Calculated properties

Crystal & Space group & Case & Theory & Remark & Result & measured \\
\hline
Ge3Br2I4 & P-3m1 & +2% biaxial strain in the (0001) plane, other dimensions held & HSE06@PBE & - & theoretical smallest direct gap 2.041 eV & - \\
Ba$_{2}$GaO$_{6}$Ta & Fm$\bar{3}$m, #225 & - & SevenNet-l3i5+D3(BJ) (machine-learned potential) & - & shear modulus (Hill average) 85.53 GPa; Young's modulus (Hill average) 217.2 GPa; Poisson's ratio (Hill average) 0.270; longitudinal speed of sound in a polycrystal 5.912 km/s; transverse speed of sound in a polycrystal 3.321 km/s; elastic Debye temperature 464.3 K & - \\
FePd & Pm-3m & - & PBEsol & not the ground state & density of states within about 0.2 eV of the Fermi level 1.468 states/eV per atom; mean Fermi velocity 2.757 10⁵ m/s; spin polarisation near the Fermi level -84.63 %; largest spin moment on one atom 3.037 μB; energy relative to the P3m1 structure 56.01 meV/atom & FePd (CuAuI type, P4/mmm): ordered moment = 2.85 μB (for Fe) \\
Er$_{2}$La$_{3}$Mn$_{2}$ & C2/c, #15 & - & PBE & - & energy of formation 0.18 eV/atom & - \\
zinc-blende Si$_{0.5}$Ge$_{0.5}$ & F$\bar{4}$3m, #216 & at 1 GPa & HSE06@PBE & - & theoretical smallest direct gap 2.903 eV & - \\
Ru4Ge3Si & R3 & - & PET-MAD-S 1.6+D3(BJ) (machine-learned potential) & - & lowest optical phonon at the zone centre (negative if imaginary) 110.8 cm⁻¹ & - \\
CuS & P42/mmc & - & LDA & without LO-TO splitting & top optical phonon 367 cm-1 & CuS (hexagonal, P63/mmc): highest zone-centre phonon = 474 cm⁻¹ (film, Raman spectroscopy) \\
Cr2AlNbSe6 & R3 & -0.75% biaxial strain in the (0001) plane & PBEsol & - & volume 19.5 Å³/atom & - \\
O$_{2}$Si & I4$_{1}$/amd, #141 & - & HSE06@PBE & - & theoretical smallest direct gap 8.937 eV & O2Si (P42/mnm): optical gap = 8.75 eV (single crystal, 290 K, optical absorption threshold) \\
α-MgO$_{4}$S & - & - & HSE06@PBE & - & theoretical band gap 7.90 eV & - \\
N$_{2}$OSi$_{2}$ & Cmc2$_{1}$, #36 & +1% uniaxial strain along [100] & PET-MAD-S 1.6 (machine-learned potential) & - & energy relative to the unstrained cell 1.039 meV/atom; uniaxial stress, positive in tension 2.817 GPa & - \\
ordered Sn$_{0.4}$Si$_{0.1}$Ge$_{0.5}$ & R3m, #160 & - & PBEsol & - & theoretical band gap 0.00 eV & - \\